Simulation summary

MS-B86bl predicts that monoclinic Zr<sub>2</sub>Se<sub>3</sub>Te in C2/m, no. 12 (remark: doubtful: it includes the strain energy of another functional's geometry) has an enthalpy of formation of -1.24 eV/atom.
r²SCAN+SOC predicts that orthorhombic K<sub>3</sub>Na<sub>2</sub>I<sub>5</sub> in Immm, no. 71 (remark: doubtful: it includes the strain energy of another functional's geometry) has an enthalpy of formation of -1.71 eV/atom.
OFR2 gives monoclinic Na<sub>2</sub>GeS<sub>3</sub> in P2<sub>1</sub>/c, no. 14 (remark: doubtful: it includes the strain energy of another functional's geometry) an enthalpy of formation of -0.92 eV/atom.
r²SCAN predicts that cubic Co<sub>21</sub>B<sub>6</sub>Sn<sub>2</sub> in Fm-3m, no. 225 (remark: doubtful) has an enthalpy of formation of -0.10 eV/atom.
BEEF-vdW predicts that Pt2AuZn6 in C2/m (remark: doubtful: it includes the strain energy of another functional's geometry) has an enthalpy of formation of -0.29 eV/atom.
GGA-PBEsol gives hexagonal La<sub>3</sub>AuGa<sub>3</sub>Ge<sub>2</sub> in P-62m, no. 189 an enthalpy of formation of -0.73 eV/atom.
GGA-PBEsol predicts that rhombohedral TaIrCu<sub>3</sub>Ni in R3m, no. 160 has an enthalpy of formation of -0.18 eV/atom.
DFT-LDA gives CaLaZnIn in F-43m (remark: doubtful: it includes the strain energy of another functional's geometry) an enthalpy of formation of -0.40 eV/atom.
PET-OMat-S (machine-learned potential) gives hexagonal FePt<sub>2</sub> in P-62m, no. 189 an enthalpy of formation of -0.20 eV/atom.
MS-PBEl gives Mg6Ga2N in Fm-3m (remark: doubtful: it includes the strain energy of another functional's geometry) an enthalpy of formation of -0.25 eV/atom.
HSE predicts that β-sodium disulfide has an enthalpy of formation of -0.91 eV/atom. In the lab, it shows a formation enthalpy of -398 kJ/mol for Na2S2 (powder, 298.15 K, experimental value quoted from the National Bureau of Standards tables).
GGA-PBEsol predicts that monoclinic In<sub>4</sub>Ga<sub>2</sub>SbP<sub>5</sub> in C2, no. 5 has an enthalpy of formation of -0.20 eV/atom.
vdW-DF-cx predicts that tetragonal ScNi<sub>2</sub>P<sub>2</sub> in I4/mmm, no. 139 (remark: doubtful: it includes the strain energy of another functional's geometry) has an enthalpy of formation of -1.01 eV/atom.
GGA-PBEsol gives rhombohedral SnGe<sub>4</sub>S<sub>2</sub>Se<sub>3</sub> in R3m, no. 160 an enthalpy of formation of -0.29 eV/atom.
SevenNet-0 (machine-learned potential) gives Ba3STeSe in P2/m, No. 10 an enthalpy of formation of -2.01 eV/atom.
HSE gives tetragonal Al<sub>2</sub>GeTe in I-42d, no. 122 an enthalpy of formation of -0.28 eV/atom.
r²SCAN predicts that trigonal LiCaGaF<sub>6</sub> in P312, no. 149 has an enthalpy of formation of -3.44 eV/atom.
vdW-DF3-opt2 predicts that MgZnTe2 in Pna21 (remark: doubtful: it includes the strain energy of another functional's geometry) has an enthalpy of formation of -0.63 eV/atom.
r²SCAN predicts that Ta2Nb in I4/mmm has an enthalpy of formation of 0.00 eV/atom.
rSCAN predicts that CuBiSF2 in Cmcm (remark: doubtful: it includes the strain energy of another functional's geometry) has an enthalpy of formation of -1.47 eV/atom.
HSE predicts that orthorhombic Cu<sub>2</sub>SiS<sub>3</sub> in Cmc2<sub>1</sub>, no. 36 has an enthalpy of formation of -0.57 eV/atom.
r²SCAN predicts that orthorhombic V<sub>4</sub>Ni<sub>2</sub>Pd in Cmmm, no. 65 has an enthalpy of formation of -0.12 eV/atom.
HSE predicts that hexagonal V<sub>4</sub>AuC<sub>2</sub>S in P-6m2, no. 187 (remark: doubtful: it includes the strain energy of another functional's geometry) has an enthalpy of formation of -0.66 eV/atom.
HSE predicts that monoclinic W<sub>4</sub>Te<sub>3</sub>S<sub>5</sub> in Cm, no. 8 (remark: doubtful: it includes the strain energy of another functional's geometry) has an enthalpy of formation of -0.58 eV/atom.
GGA-PBEsol gives NbPt3Al2 in P4/mmm an enthalpy of formation of -0.86 eV/atom.
HSE gives triclinic Zr<sub>2</sub>Ti<sub>2</sub>Nb<sub>2</sub>Ni<sub>9</sub> in P1, no. 1 (remark: doubtful: it includes the strain energy of another functional's geometry) an enthalpy of formation of -0.18 eV/atom.
PET-OMat-S (machine-learned potential) gives rhombohedral Au<sub>3</sub>CuSn<sub>3</sub> in R-3, no. 148 an enthalpy of formation of -0.07 eV/atom.
GGA-PBEsol gives rhombohedral Zr<sub>8</sub>C<sub>5</sub>N<sub>3</sub> in R-3m, no. 166 an enthalpy of formation of -1.35 eV/atom.
GGA-PBEsol gives orthorhombic MnFeB<sub>2</sub> in Amm2, no. 38 an enthalpy of formation of -0.51 eV/atom.
r²SCAN gives triclinic BaSr<sub>3</sub>In<sub>2</sub>Ga<sub>2</sub>O<sub>10</sub> in P1, no. 1 (remark: doubtful: it includes the strain energy of another functional's geometry) an enthalpy of formation of -2.52 eV/atom.
SCAN+rVV10 predicts that monoclinic WSnS<sub>4</sub> in C2/m, no. 12 (remark: doubtful: it includes the strain energy of another functional's geometry) has an enthalpy of formation of -0.35 eV/atom.
GGA-PBEsol predicts that monoclinic ScPb<sub>2</sub>BiO<sub>6</sub> in P2<sub>1</sub>/c, no. 14 has an enthalpy of formation of -1.67 eV/atom.